Q: What does r²SCAN give for a neutral Cu vacancy defect (next to 7 Au, 4 Cu and 1 Pt) in Pt-Au-Cu compound PtAu5Cu6 (#71) (36-atom cell, from the pure elements)?
A: The defect formation energy is 0.58 eV.

As measured, ZnO (P63mc) has a band gap of 3.37 eV (powder, 10 K, photoluminescence).
Task: estimate the HSEsol result for wurtzite ZnO (P63mc).
Answer: calculated widest gap near the Fermi level 2.424 eV and calculated gap between filled and empty levels 2.424 eV

Q: What does r²SCAN+SOC give for the (001) surface of Au4Al (I4/m) (9.5 Å film)?
A: The work function is 4.50 eV.

Task: estimate the HISS result for the (010) facet of La-Y-Ir-Ga compound LaYIrGa (#38) (4.2 Å film) (remark: doubtful: it includes the strain energy of another functional's geometry).
Answer: surface energy 0.81 J/m²